Q: What does PBEsol give for ordered Hf0.5Zr0.5N [P4/nmm] ((110) biaxial strain, ε = -2.4%)?
A: The atomic volume is 11.1 Å^3/atom.

Q: What does SevenNet-l3i5 (machine-learned potential) give for GaBi3Al4O12 [R3]?
A: The formation enthalpy is -2.10 eV per atom.

Q: What does r2SCAN give for NaLaZr2O6 [Pmm2] (remark: doubtful: it includes the strain energy of another functional's geometry)?
A: The formation enthalpy is -3.49 eV per atom.

Task: estimate the TPSS result for SbSI [P2_1/m] (-1.5% [100] uniaxial strain) (remark: doubtful: the cells may differ in a second way, such as a distortion that only some of them made, so their differences needn't come from the stated change).
Answer: computed energy gap 1.38 eV
Experimentally, unstrained SbSI (phase not stated) has an optical gap of 1.92 eV (optical absorption).

Q: What does PBE give for FePt2Ni [P4/mmm] (+1.2% [001] uniaxial strain)?
A: The atomic volume is 13.8 Å^3/atom.

Task: estimate the GLLB-SC result for Cd4Se3Te [P3m1].
Answer: computed energy gap 0.71 eV

Q: What does PET-OMat-S (machine-learned potential) give for ilmenite MgTiO3?
A: The Voigt–Reuss–Hill shear modulus is 83.30 GPa, the Young's modulus (Voigt–Reuss–Hill average) is 212.8 GPa, the single-crystal elastic constant C11 is 309.5 GPa, the single-crystal elastic constant C12 is 130.6 GPa, the single-crystal elastic constant C13 is 81.74 GPa and the single-crystal elastic constant C33 is 246.0 GPa.

Task: estimate the PBEsol result for WP [P-6m2].
Answer: density ρ 12.49 g/cm3, mean NN distance 2.448 angstrom, length of lattice vector a 3.214 angstrom, c-axis length 3.193 angstrom and mean bond length between the W site and its 6 nearest neighbours 2.448 angstrom
When WP (MnP type, Pnma) is measured, the density is 12.06 g/cm³ (direct density measurement).

Task: estimate the RPBE result for RbLiBa2Cl6 [P4/mmm] (at 3 GPa).
Answer: atomic volume 39.0 Å^3/atom

Task: estimate the PBE result for Ta2NbCo9 [P4/mmm].
Answer: length of lattice vector a 3.632 angstrom, c-axis length 10.90 angstrom, density ρ 11.38 g/cm3, mean NN distance 2.567 angstrom, shortest Nb–X distance (X in the first shell) 2.566 angstrom and longest Nb–X distance (X = first-shell neighbor) 2.568 angstrom

Task: estimate the PBEsol result for WO3 [Pm-3m] ((001) biaxial strain, ε = +2%).
Answer: density ρ 6.718 g/cm3, mean NN distance 1.921 angstrom, shortest O–X distance (X in the first shell) 1.899 angstrom, longest O–X distance (X = first-shell neighbor) 1.942 angstrom and εzz (z normal to the (001) plane) -0.270 %
In experiments on unstrained WO3 (monoclinic, P21/c), the density is 7.2 g/cm³.

Q: What does rSCAN give for GaAlO3 [R-3] (+2.4% [0001] uniaxial strain)?
A: The harmonic average of the effective mass of holes over crystal directions is 1.704 m0.

Q: What does GW (G₀W₀@PBE) give for ordered Sn0.5Si0.5O2 [Cmmm] (+1% [001] uniaxial strain)?
A: The computed Eg^dir is 3.616 eV.

Task: estimate the PBE result for Zr2Ni12GaSn11 [P-6m2].
Answer: atomic volume 16.3 Å^3/atom

Q: What does PBE+D3 give for Bi2O2Se [R-3m] (remark: doubtful)?
A: The conduction-band effective mass is 0.31 m0.
As measured, Bi2O2Se (tetragonal anti-ThCr2Si2 type, I4/mmm) has an electron mass of 0.17 m_e (single crystal, in the basal plane, Shubnikov-de Haas).

Q: What does SevenNet-0 (machine-learned potential) give for ordered PbS0.5Se0.25Te0.25 [Pmmm]?
A: The formation enthalpy is -0.48 eV per atom.

Q: What does RPBE give for Ta2AsP [Imm2] (-2% biaxial strain in the (001) plane)?
A: The computed energy gap is 0.00 eV.

Q: What does PBEsol give for AlTaO4 [Cmc21] (at 10 GPa)?
A: The computed energy gap is 2.87 eV.

Q: What does PBE give for Ta5Al2C3 [R-3m] ((0001) biaxial strain, ε = -2%)?
A: The length of lattice vector a is 3.038 angstrom, the c-axis length is 50.54 angstrom, the density ρ is 12.27 g/cm3, the mean NN distance is 2.314 angstrom, the shortest Ta–X distance (X in the first shell) is 2.168 angstrom and the longest Ta–X distance (X = first-shell neighbor) is 2.203 angstrom.

Q: What does PBE+D3 give for β-InSe [P63/mmc] (+1.6% biaxial strain in the (0001) plane, other dimensions held)?
A: The strain-induced change in total energy is 3.970 meV/atom and the mean in-plane stress σ∥ (positive = tensile) is 1.208 GPa.

Task: estimate the PBEsol result for TiSi [Cmmm] (-0.8% [001] uniaxial strain) (remark: without LO-TO splitting).
Answer: highest phonon wavenumber at q = 0 (without LO–TO splitting) 371 cm-1

Task: estimate the PBEsol result for Ag9CuIn2Sn4 [Cm].
Answer: DOS within ~0.4 eV of EF 0.293 states/eV per atom

Q: What does HSE06@PBE give for NaCl-type MgTe (rock-salt (B1) input geometry)?
A: The computed energy gap is 1.07 eV.
In experiments on MgTe (phase not stated), the band gap is 3.6 eV.

Q: What does LDA give for Pd2AuHg [Fm-3m]?
A: The length of lattice vector a is 6.353 angstrom, the density ρ is 15.81 g/cm3 and the mean NN distance is 2.751 angstrom.